1. B20 CoSi (space group P213): GGA-PBE VRH shear modulus G 116.1 GPa, Young's modulus E in the Hill approximation 296.1 GPa, elastic stiffness coefficient c11 365.6 GPa, elastic stiffness coefficient c12 146.0 GPa, elastic stiffness coefficient c44 120.5 GPa, νH 0.275; vs lab value: C11 345.3 GPa (single crystal, 300 K), C12 131.3 GPa (single crystal, 300 K), C44 115.9 GPa (single crystal, 300 K)
2. CdI2-type ZrSe2, at the lattice parameters of SnSe2: optB88-vdW VRH shear modulus G 23.30 GPa, Young's modulus E in the Hill approximation 56.18 GPa, elastic stiffness coefficient c11 95.83 GPa, elastic stiffness coefficient c12 16.83 GPa, elastic stiffness coefficient c13 11.62 GPa